DFT results

r²SCAN gives monoclinic MoO$_8$RbVZn$_2$ in No. 15 a bulk modulus B of 28 GPa.
Experiment gives GaAs0.25Sb0.75 (alloy, F-43m) a band gap of 0.68 eV (polycrystal, 300 K, optical). HSE predicts that orthorhombic AsGa$_4$Sb$_3$ in No. 31 has a calculated E$_g$^dir of 0.85 eV and a calculated energy gap including spin-orbit interaction of 0.64 eV.
r²SCAN predicts that Cu2GaAlSe2S2 in C2 has an E$_f$ of -0.74 eV per atom.
r²SCAN predicts that the (001) surface plane of tetragonal Hf$_2$Re$_6$Y in No. 141 has a surface energy of 2.68 J m-2.
HSE gives cubic NdO$_4$Pa in No. 227 (remark: 4f levels left out) a calculated E$_g$^dir of 4.53 eV.
r²SCAN gives GaSbO3 in Pnma (element: Sb) a span of antimony-121 isomer shifts δ over all sites of 0.00 mm/s and a quadrupole coupling eQV_zz of ¹²¹Sb of 13.40 mm/s.
band alignment in G0W0 (on r2SCAN's bands) gives the (100) surface of TlMgF3 in Pm-3m an ionisation energy of the most stable surface (G₀W₀) of 7.85 eV and an EA (G0W0, most stable surface) of 0.84 eV.
r²SCAN gives orthorhombic copper(I) antimonide in No. 63 a volume per atom of 14.9 Å^3/atom.
Experiment gives O5TaV (Pnma) a volume of 16.19 Å³/atom (diffraction). r2SCAN+U+rVV10 predicts that monoclinic O$_5$TaV in No. 15 has a volume per atom of 13.7 Å^3/atom.
r²SCAN gives orthorhombic GePt$_2$Rh in No. 63 a magnetic moment of 0.00 Bohr magnetons per atom.
G0W0 with spin-orbit coupling gives rhombohedral Bi$_4$K$_5$S$_8$Se$_2$Tl in No. 166 a calculated electronic band gap of 1.09 eV.
r2SCAN+U ΔSCF gives YAl3Se6 in P-31c a ΔE$_{Stokes}$(Ce³⁺) of 0.13 eV.
r²SCAN gives cubic Mg$_2$Ni$_3$Si in No. 213 an E$_f$ of -0.42 eV per atom.
DD-r2SCANH with spin-orbit coupling gives HgCd2SeS2 in Cmc21 a lowest direct band-to-band transition energy minus band gap in DD-r2SCANH of 0.00 eV.
r²SCAN predicts that the (011) surface plane of orthorhombic Cu$_2$NiSc in No. 59 (treated as non-magnetic) has a work function Φ of 4.22 eV.
r2SCAN+rVV10 predicts that the (30$\bar{1}$) surface plane of monoclinic Al$_2$Ga$_2$GeSb$_2$Te in No. 5 has a surface energy of 0.74 J m-2.